Formula & Space group & System & Method & Volume [Å³/atom] & lab value \\
\hline
C$_{2}$H$_{6}$Zn & P2$_{1}$/c & under an applied pressure of 0.5 GPa & CHGNet 0.3.0+D3(BJ) (machine-learned potential) & 9 & C2H6Zn (P21/c) at ambient pressure: volume 10.61 Å³/atom (150 K, diffraction) \\
Pt10InPb & Pmmm & - & r²SCAN & 16 & - \\